{"compound": "ordered CaS0.5Se0.5", "space_group": "P4/mmm", "method": "PBEsol on HSE06 bands + SOC", "electron mobility averaged over all directions at 300 K [cm² V⁻¹ s⁻¹]": 66.88, "ab-plane electron mobility μe at T = 300 K [cm² V⁻¹ s⁻¹]": 68.47, "c-axis electron mobility μn (300 K) [cm² V⁻¹ s⁻¹]": 63.70, "300 K electron mobility averaged within the strain plane [cm² V⁻¹ s⁻¹]": 68.47, "electron mobility perpendicular to the strained plane at 300 K [cm² V⁻¹ s⁻¹]": 63.70, "μp at 300 K (isotropic average) [cm² V⁻¹ s⁻¹]": 36.52}
{"compound": "InAlS3", "space_group": "R3m", "system": "biaxial ε∥ = +1.5%, (0001) plane", "method": "PBEsol on HSE06 bands + SOC", "electron mobility averaged over all directions at 300 K [cm² V⁻¹ s⁻¹]": 197.4, "300 K electron mobility averaged within the strain plane [cm² V⁻¹ s⁻¹]": 218.7, "electron mobility perpendicular to the strained plane at 300 K [cm² V⁻¹ s⁻¹]": 154.9}
{"compound": "chalcopyrite ZnSiP2", "space_group": "I-42d", "method": "PBEsol on HSE06 bands + SOC", "electron mobility averaged over all directions at 300 K [cm² V⁻¹ s⁻¹]": 602.3, "ab-plane electron mobility μe at T = 300 K [cm² V⁻¹ s⁻¹]": 766.7, "c-axis electron mobility μn (300 K) [cm² V⁻¹ s⁻¹]": 273.6, "μp at 300 K (isotropic average) [cm² V⁻¹ s⁻¹]": 366.4, "basal-plane hole mobility at 300 K [cm² V⁻¹ s⁻¹]": 337.6, "hole mobility parallel to c at T = 300 K [cm² V⁻¹ s⁻¹]": 424.0, "observed": "electron mobility 100 cm²/(V s) (chalcopyrite), electron mobility 100 cm²/(V s) (n-type, 1e17-1e18 cm-3), hole mobility 25 cm²/(V s) (295 K)"}
{"compound": "ordered MgSe0.5Te0.5", "space_group": "P3m1", "method": "PBEsol on HSE06 bands + SOC", "electron mobility averaged over all directions at 300 K [cm² V⁻¹ s⁻¹]": 291.4, "ab-plane electron mobility μe at T = 300 K [cm² V⁻¹ s⁻¹]": 290.0, "c-axis electron mobility μn (300 K) [cm² V⁻¹ s⁻¹]": 294.1, "μp at 300 K (isotropic average) [cm² V⁻¹ s⁻¹]": 34.06, "basal-plane hole mobility at 300 K [cm² V⁻¹ s⁻¹]": 49.56, "hole mobility parallel to c at T = 300 K [cm² V⁻¹ s⁻¹]": 3.071}
{"compound": "Ga2SeS", "space_group": "R3m", "system": "-1% biaxial strain in the (0001) plane", "method": "PBEsol on HSE06 bands + SOC", "electron mobility averaged over all directions at 300 K [cm² V⁻¹ s⁻¹]": 104.6, "300 K electron mobility averaged within the strain plane [cm² V⁻¹ s⁻¹]": 101.7, "electron mobility perpendicular to the strained plane at 300 K [cm² V⁻¹ s⁻¹]": 110.6, "μp at 300 K (isotropic average) [cm² V⁻¹ s⁻¹]": 74.94, "300 K average hole mobility in the plane of the applied strain [cm² V⁻¹ s⁻¹]": 23.81, "300 K hole mobility in the direction normal to the strained plane [cm² V⁻¹ s⁻¹]": 177.2, "observed": "Ga2SeS (alloy, P63/mmc): electron mobility 80 cm²/(V s) (1.5e+12 carriers per cm³, 295 K, Hall mobility, Hall effect)"}
{"compound": "SrCaTe2", "space_group": "P4/mmm", "method": "PBEsol on HSE06 bands + SOC", "electron mobility averaged over all directions at 300 K [cm² V⁻¹ s⁻¹]": 65.80, "ab-plane electron mobility μe at T = 300 K [cm² V⁻¹ s⁻¹]": 64.75, "c-axis electron mobility μn (300 K) [cm² V⁻¹ s⁻¹]": 67.89, "μp at 300 K (isotropic average) [cm² V⁻¹ s⁻¹]": 50.98, "basal-plane hole mobility at 300 K [cm² V⁻¹ s⁻¹]": 51.58, "hole mobility parallel to c at T = 300 K [cm² V⁻¹ s⁻¹]": 49.78}
{"compound": "AlBN2", "space_group": "R3m", "system": "pressurized to 6 GPa", "method": "PBEsol on HSE06 bands + SOC", "electron mobility averaged over all directions at 300 K [cm² V⁻¹ s⁻¹]": 302.4, "ab-plane electron mobility μe at T = 300 K [cm² V⁻¹ s⁻¹]": 249.3, "c-axis electron mobility μn (300 K) [cm² V⁻¹ s⁻¹]": 408.6, "μp at 300 K (isotropic average) [cm² V⁻¹ s⁻¹]": 44.52, "basal-plane hole mobility at 300 K [cm² V⁻¹ s⁻¹]": 60.52, "hole mobility parallel to c at T = 300 K [cm² V⁻¹ s⁻¹]": 12.53}
{"compound": "KSnH", "space_group": "P21/m", "method": "PBEsol on HSE06 bands + SOC", "electron mobility averaged over all directions at 300 K [cm² V⁻¹ s⁻¹]": 314.5, "μp at 300 K (isotropic average) [cm² V⁻¹ s⁻¹]": 43.27}
{"compound": "Ge2N2O", "space_group": "Imm2", "system": "biaxial ε∥ = +1.6%, (001) plane", "method": "PBEsol on HSE06 bands + SOC", "electron mobility averaged over all directions at 300 K [cm² V⁻¹ s⁻¹]": 236.0, "300 K electron mobility averaged within the strain plane [cm² V⁻¹ s⁻¹]": 239.0, "electron mobility perpendicular to the strained plane at 300 K [cm² V⁻¹ s⁻¹]": 230.1}
{"compound": "calcium sulphide (CaS)", "space_group": "P63/mmc", "system": "+1% axial strain in the [11-20] direction", "method": "PBEsol on HSE06 bands + SOC", "electron mobility averaged over all directions at 300 K [cm² V⁻¹ s⁻¹]": 50.44, "electron mobility along the stress direction at 300 K [cm² V⁻¹ s⁻¹]": 64.69, "average electron mobility perpendicular to the stress at 300 K [cm² V⁻¹ s⁻¹]": 43.32}
{"compound": "germanium carbide (GeC)", "space_group": "P-6m2", "system": "biaxial ε∥ = -1%, (0001) plane", "method": "PBEsol on HSE06 bands + SOC", "electron mobility averaged over all directions at 300 K [cm² V⁻¹ s⁻¹]": 838.7, "300 K electron mobility averaged within the strain plane [cm² V⁻¹ s⁻¹]": 777.7, "electron mobility perpendicular to the strained plane at 300 K [cm² V⁻¹ s⁻¹]": 960.7, "μp at 300 K (isotropic average) [cm² V⁻¹ s⁻¹]": 235.8, "300 K average hole mobility in the plane of the applied strain [cm² V⁻¹ s⁻¹]": 350.6, "300 K hole mobility in the direction normal to the strained plane [cm² V⁻¹ s⁻¹]": 6.119}
{"compound": "ScInAl2N4", "space_group": "P-4m2", "system": "biaxial ε∥ = +2.4%, (001) plane", "method": "PBEsol on HSE06 bands + SOC", "electron mobility averaged over all directions at 300 K [cm² V⁻¹ s⁻¹]": 842.4, "300 K electron mobility averaged within the strain plane [cm² V⁻¹ s⁻¹]": 837.1, "electron mobility perpendicular to the strained plane at 300 K [cm² V⁻¹ s⁻¹]": 853.1, "μp at 300 K (isotropic average) [cm² V⁻¹ s⁻¹]": 35.01, "300 K average hole mobility in the plane of the applied strain [cm² V⁻¹ s⁻¹]": 39.82, "300 K hole mobility in the direction normal to the strained plane [cm² V⁻¹ s⁻¹]": 25.39}
{"compound": "ordered Hf0.5Zr0.5S2", "space_group": "P-3m1", "system": "biaxial ε∥ = +0.75%, (0001) plane", "method": "PBEsol on HSE06 bands + SOC", "electron mobility averaged over all directions at 300 K [cm² V⁻¹ s⁻¹]": 16.26, "300 K electron mobility averaged within the strain plane [cm² V⁻¹ s⁻¹]": 23.18, "electron mobility perpendicular to the strained plane at 300 K [cm² V⁻¹ s⁻¹]": 2.425, "μp at 300 K (isotropic average) [cm² V⁻¹ s⁻¹]": 23.17, "300 K average hole mobility in the plane of the applied strain [cm² V⁻¹ s⁻¹]": 9.650, "300 K hole mobility in the direction normal to the strained plane [cm² V⁻¹ s⁻¹]": 50.21}
{"compound": "ordered In0.5Ga0.5N", "space_group": "I-42d", "method": "PBEsol on HSE06 bands + SOC", "electron mobility averaged over all directions at 300 K [cm² V⁻¹ s⁻¹]": 2211, "ab-plane electron mobility μe at T = 300 K [cm² V⁻¹ s⁻¹]": 2272, "c-axis electron mobility μn (300 K) [cm² V⁻¹ s⁻¹]": 2089, "300 K electron mobility averaged within the strain plane [cm² V⁻¹ s⁻¹]": 2272, "electron mobility perpendicular to the strained plane at 300 K [cm² V⁻¹ s⁻¹]": 2089, "μp at 300 K (isotropic average) [cm² V⁻¹ s⁻¹]": 68.90}
{"compound": "1T-hafnium disulphide", "space_group": "P-3m1", "method": "PBEsol on HSE06 bands + SOC", "electron mobility averaged over all directions at 300 K [cm² V⁻¹ s⁻¹]": 29.40, "ab-plane electron mobility μe at T = 300 K [cm² V⁻¹ s⁻¹]": 37.76, "c-axis electron mobility μn (300 K) [cm² V⁻¹ s⁻¹]": 12.68, "μp at 300 K (isotropic average) [cm² V⁻¹ s⁻¹]": 21.97, "basal-plane hole mobility at 300 K [cm² V⁻¹ s⁻¹]": 9.216, "hole mobility parallel to c at T = 300 K [cm² V⁻¹ s⁻¹]": 47.47}
{"compound": "Sc2SSe2", "space_group": "Immm", "method": "PBEsol on HSE06 bands + SOC", "electron mobility averaged over all directions at 300 K [cm² V⁻¹ s⁻¹]": 89.81, "300 K electron mobility averaged within the strain plane [cm² V⁻¹ s⁻¹]": 88.46, "electron mobility perpendicular to the strained plane at 300 K [cm² V⁻¹ s⁻¹]": 92.51, "μp at 300 K (isotropic average) [cm² V⁻¹ s⁻¹]": 145.5, "300 K average hole mobility in the plane of the applied strain [cm² V⁻¹ s⁻¹]": 174.6, "300 K hole mobility in the direction normal to the strained plane [cm² V⁻¹ s⁻¹]": 87.16}
{"compound": "rutile stannic oxide", "system": "biaxial ε∥ = +2%, (100) plane", "method": "PBEsol on HSE06 bands + SOC", "electron mobility averaged over all directions at 300 K [cm² V⁻¹ s⁻¹]": 413.7, "300 K electron mobility averaged within the strain plane [cm² V⁻¹ s⁻¹]": 446.5, "electron mobility perpendicular to the strained plane at 300 K [cm² V⁻¹ s⁻¹]": 348.0, "observed": "unstrained SnO2 (P42/mnm): electron mobility 240 cm²/(V s) (single crystal, 295 K, Hall mobility, Hall effect)"}
{"compound": "MgCdSTe", "space_group": "R3m", "system": "biaxial ε∥ = +1%, (0001) plane", "method": "PBEsol on HSE06 bands + SOC", "electron mobility averaged over all directions at 300 K [cm² V⁻¹ s⁻¹]": 339.8, "300 K electron mobility averaged within the strain plane [cm² V⁻¹ s⁻¹]": 327.8, "electron mobility perpendicular to the strained plane at 300 K [cm² V⁻¹ s⁻¹]": 363.9, "μp at 300 K (isotropic average) [cm² V⁻¹ s⁻¹]": 85.97, "300 K average hole mobility in the plane of the applied strain [cm² V⁻¹ s⁻¹]": 125.2, "300 K hole mobility in the direction normal to the strained plane [cm² V⁻¹ s⁻¹]": 7.563}
{"compound": "BeZnSTe", "space_group": "R3m", "method": "PBEsol on HSE06 bands + SOC", "electron mobility averaged over all directions at 300 K [cm² V⁻¹ s⁻¹]": 116.1, "ab-plane electron mobility μe at T = 300 K [cm² V⁻¹ s⁻¹]": 98.96, "c-axis electron mobility μn (300 K) [cm² V⁻¹ s⁻¹]": 150.5, "electron mobility along the stress direction at 300 K [cm² V⁻¹ s⁻¹]": 150.5, "average electron mobility perpendicular to the stress at 300 K [cm² V⁻¹ s⁻¹]": 98.96, "μp at 300 K (isotropic average) [cm² V⁻¹ s⁻¹]": 188.5}
{"compound": "ordered Sc0.5In0.5N", "space_group": "P4/nmm", "method": "PBEsol on HSE06 bands + SOC", "remark": "doubtful", "electron mobility averaged over all directions at 300 K [cm² V⁻¹ s⁻¹]": 230.2, "ab-plane electron mobility μe at T = 300 K [cm² V⁻¹ s⁻¹]": 345.4, "c-axis electron mobility μn (300 K) [cm² V⁻¹ s⁻¹]": 0.001, "300 K electron mobility averaged within the strain plane [cm² V⁻¹ s⁻¹]": 345.4, "μp at 300 K (isotropic average) [cm² V⁻¹ s⁻¹]": 106.3, "basal-plane hole mobility at 300 K [cm² V⁻¹ s⁻¹]": 158.0}
{"compound": "wurtzite beryllium telluride", "space_group": "P63mc", "system": "biaxial ε∥ = -1.2%, (0001) plane", "method": "PBEsol on HSE06 bands + SOC", "remark": "doubtful", "electron mobility averaged over all directions at 300 K [cm² V⁻¹ s⁻¹]": 431.9, "300 K electron mobility averaged within the strain plane [cm² V⁻¹ s⁻¹]": 369.4, "electron mobility perpendicular to the strained plane at 300 K [cm² V⁻¹ s⁻¹]": 557.0, "μp at 300 K (isotropic average) [cm² V⁻¹ s⁻¹]": 984.9, "300 K average hole mobility in the plane of the applied strain [cm² V⁻¹ s⁻¹]": 1248, "observed": "unstrained BeTe (zincblende, F-43m): hole mobility 20 cm²/(V s) (298 K)"}
{"compound": "ordered Sn0.5Si0.5O2", "space_group": "Cmmm", "method": "PBEsol on HSE06 bands + SOC", "electron mobility averaged over all directions at 300 K [cm² V⁻¹ s⁻¹]": 321.1, "300 K electron mobility averaged within the strain plane [cm² V⁻¹ s⁻¹]": 347.5, "electron mobility perpendicular to the strained plane at 300 K [cm² V⁻¹ s⁻¹]": 268.5}
{"compound": "trigonal selenium", "space_group": "P3121", "method": "PBEsol on HSE06 bands + SOC", "electron mobility averaged over all directions at 300 K [cm² V⁻¹ s⁻¹]": 292.9, "ab-plane electron mobility μe at T = 300 K [cm² V⁻¹ s⁻¹]": 194.4, "c-axis electron mobility μn (300 K) [cm² V⁻¹ s⁻¹]": 490.1, "300 K electron mobility averaged within the strain plane [cm² V⁻¹ s⁻¹]": 194.4, "electron mobility perpendicular to the strained plane at 300 K [cm² V⁻¹ s⁻¹]": 490.1, "μp at 300 K (isotropic average) [cm² V⁻¹ s⁻¹]": 47.62, "observed": "electron mobility 2 cm²/(V s) (293 K), hole mobility 0.15 cm²/(V s) (trigonal, single crystal, 1e+14 carriers per cm³, 298 K, Hall mobility, approximate, thermally activated mobility, not lattice-limited, Hall effect and conductivity)"}
{"compound": "ordered Sr0.5Ca0.5S", "space_group": "R-3m", "system": "biaxial ε∥ = +3%, (10-10) plane", "method": "PBEsol on HSE06 bands + SOC", "electron mobility averaged over all directions at 300 K [cm² V⁻¹ s⁻¹]": 51.34, "300 K electron mobility averaged within the strain plane [cm² V⁻¹ s⁻¹]": 51.48, "electron mobility perpendicular to the strained plane at 300 K [cm² V⁻¹ s⁻¹]": 51.07}
{"compound": "SrInGeH", "space_group": "P3m1", "method": "PBEsol on HSE06 bands + SOC", "electron mobility averaged over all directions at 300 K [cm² V⁻¹ s⁻¹]": 210.4, "ab-plane electron mobility μe at T = 300 K [cm² V⁻¹ s⁻¹]": 273.4, "c-axis electron mobility μn (300 K) [cm² V⁻¹ s⁻¹]": 84.35, "μp at 300 K (isotropic average) [cm² V⁻¹ s⁻¹]": 575.6, "basal-plane hole mobility at 300 K [cm² V⁻¹ s⁻¹]": 795.2, "hole mobility parallel to c at T = 300 K [cm² V⁻¹ s⁻¹]": 136.2}
{"compound": "ZnAlPSe", "space_group": "R3m", "system": "biaxial ε∥ = +0.8%, (0001) plane", "method": "PBEsol on HSE06 bands + SOC", "electron mobility averaged over all directions at 300 K [cm² V⁻¹ s⁻¹]": 188.4, "300 K electron mobility averaged within the strain plane [cm² V⁻¹ s⁻¹]": 197.0, "electron mobility perpendicular to the strained plane at 300 K [cm² V⁻¹ s⁻¹]": 171.4}
{"compound": "rhombohedral aluminium carbide", "system": "-3% axial strain in the [1-100] direction", "method": "PBEsol on HSE06 bands + SOC", "electron mobility averaged over all directions at 300 K [cm² V⁻¹ s⁻¹]": 190.3, "electron mobility along the stress direction at 300 K [cm² V⁻¹ s⁻¹]": 119.3, "average electron mobility perpendicular to the stress at 300 K [cm² V⁻¹ s⁻¹]": 225.8, "μp at 300 K (isotropic average) [cm² V⁻¹ s⁻¹]": 72.25, "hole mobility along the stress direction at 300 K [cm² V⁻¹ s⁻¹]": 161.7, "average hole mobility perpendicular to the stress at 300 K [cm² V⁻¹ s⁻¹]": 27.53}
{"compound": "ordered CdS0.5Se0.5", "space_group": "R3m", "method": "PBEsol on HSE06 bands + SOC", "remark": "doubtful", "electron mobility averaged over all directions at 300 K [cm² V⁻¹ s⁻¹]": 541.1, "ab-plane electron mobility μe at T = 300 K [cm² V⁻¹ s⁻¹]": 545.6, "c-axis electron mobility μn (300 K) [cm² V⁻¹ s⁻¹]": 532.0, "300 K electron mobility averaged within the strain plane [cm² V⁻¹ s⁻¹]": 545.6, "electron mobility perpendicular to the strained plane at 300 K [cm² V⁻¹ s⁻¹]": 532.0, "μp at 300 K (isotropic average) [cm² V⁻¹ s⁻¹]": 52.35}
{"compound": "Ba2AuAs", "space_group": "Fm-3m", "method": "PBEsol on HSE06 bands + SOC", "electron mobility averaged over all directions at 300 K [cm² V⁻¹ s⁻¹]": 408.8, "μp at 300 K (isotropic average) [cm² V⁻¹ s⁻¹]": 110.0}
{"compound": "YScInN3", "space_group": "I4mm", "method": "PBEsol on HSE06 bands + SOC", "remark": "doubtful", "electron mobility averaged over all directions at 300 K [cm² V⁻¹ s⁻¹]": 154.2, "ab-plane electron mobility μe at T = 300 K [cm² V⁻¹ s⁻¹]": 230.6, "c-axis electron mobility μn (300 K) [cm² V⁻¹ s⁻¹]": 1.622, "300 K electron mobility averaged within the strain plane [cm² V⁻¹ s⁻¹]": 230.6, "electron mobility perpendicular to the strained plane at 300 K [cm² V⁻¹ s⁻¹]": 1.622, "μp at 300 K (isotropic average) [cm² V⁻¹ s⁻¹]": 97.03}
{"compound": "w-boron arsenide", "system": "-3% axial strain in the [0001] direction", "method": "PBEsol on HSE06 bands + SOC", "electron mobility averaged over all directions at 300 K [cm² V⁻¹ s⁻¹]": 635.9, "electron mobility along the stress direction at 300 K [cm² V⁻¹ s⁻¹]": 213.4, "average electron mobility perpendicular to the stress at 300 K [cm² V⁻¹ s⁻¹]": 847.1}
{"compound": "w-boron nitride", "space_group": "P63mc", "system": "+1.2% axial strain in the [1-100] direction", "method": "PBEsol on HSE06 bands + SOC", "electron mobility averaged over all directions at 300 K [cm² V⁻¹ s⁻¹]": 2378, "electron mobility along the stress direction at 300 K [cm² V⁻¹ s⁻¹]": 2169, "average electron mobility perpendicular to the stress at 300 K [cm² V⁻¹ s⁻¹]": 2483, "μp at 300 K (isotropic average) [cm² V⁻¹ s⁻¹]": 655.4, "hole mobility along the stress direction at 300 K [cm² V⁻¹ s⁻¹]": 425.6, "average hole mobility perpendicular to the stress at 300 K [cm² V⁻¹ s⁻¹]": 770.3, "observed": "unstrained BN (cubic, F-43m): electron mobility 200 cm²/(V s) (300 K), hole mobility 500 cm²/(V s) (300 K)"}